- PbSnSTe in R3m, pressurized to 2 GPa: r2SCAN calculated direct gap Eg,dir 0.281 eV
- orthorhombic perovskite barium titanate: MACE-MPA-0+D3(BJ) (machine-learned potential) volume 13.1 Å^3/atom; vs measured: volume 12.87 Å³/atom (diffraction)
- ordered MgS0.5Se0.5 in Cm: r2SCAN calculated direct gap Eg,dir 3.553 eV
- B33 CuZr: PBEsol density of electronic states g(E) within roughly 0.2 eV on either side of the Fermi level 0.939 states/eV per atom, average band velocity magnitude at EF 2.438 10⁵ m/s
- PtPb4C4Sn in P3m1: PBE density of electronic states g(E) within roughly 0.2 eV on either side of the Fermi level 0.461 states/eV per atom
- Ga6Te2Se3S in Cm: r²SCAN+D3(BJ) harmonic average of the effective mass of holes over crystal directions 0.346 mₑ
- InAlN2 in P3m1, +0.5% biaxial strain in the (0001) plane: PBE (remark: doubtful) low-frequency dielectric constant 11.3
- AuAg7InBi in Pm: LDA calculated band gap 0.00 eV
- tungsten diselenide, atomically thin sheet: optB86b-vdW softest optical mode frequency at q = 0 (negative if unstable) 169.6 cm^-1
- Os-Pt-Ni compound OsPt2Ni in P4/mmm: PET-OMat-S (machine-learned potential) softest optical mode frequency at q = 0 (negative if unstable) 95.15 cm^-1
- Ta2Mo2S7Se in P3m1: PBE+D3(BJ) a-axis lattice constant 3.243 Å, c-axis length 24.18 Å, ρ_calc 6.463 g/cm^3, nearest-neighbor distance averaged over all atoms 2.445 Å
- ordered Sc0.75In0.25N in Cmmm, +2.4% biaxial (001) strain at constant perpendicular cell length: PBEsol (remark: without LO-TO splitting) highest-frequency Γ mode without LO–TO splitting 582 cm^-1
- barium titanium tin oxide (Ba3Ti2SnO9) in Cmmm: PBEsol calculated band gap 2.31 eV
- Ge2HfN4 in Pm: PBEsol (remark: doubtful) harmonic average of the effective mass of holes over crystal directions 1.829 mₑ
- KCuH2O2 in C2, at 2.5 GPa: PBEsol calculated band gap 2.44 eV
- VWS2Se2 in P3m1, at the lattice parameters of TaWS2Se2: LDA magnetic moment per atom 0.07 μB per atom
- titanium vanadium oxide (Ti3VO6) in Pm: SCAN magnetic moment per atom 0.04 μB per atom
- Y-Fe-Cu compound YFeCu in Imma: PBE (remark: doubtful) density of electronic states g(E) within roughly 0.2 eV on either side of the Fermi level 1.198 states/eV per atom
- alumina in R3m: SCAN volume 9.0 Å^3/atom; vs measured: Al2O3 (R-3c): volume 8.50 Å³/atom (diffraction)
- silver indium iridium oxide (AgInIr4O8) in F-43m: PBEsol density of electronic states g(E) within roughly 0.4 eV on either side of the Fermi level 0.396 states/eV per atom
- lead titanium tin oxide (Pb2TiSnO6) in I4mm: MACE-MPA-0 (machine-learned potential) E_form -2.01 eV per atom
- Cu6S5Te in P3m1: revPBE E_form -0.04 eV per atom
- ordered Mg0.75Zn0.25O in P3m1, +3% biaxial (11-20) strain at constant perpendicular cell length: PBE effective mass of electrons 0.28 mₑ
- In7AlSb7As in Pm: PBE+D3 volume 34.2 Å^3/atom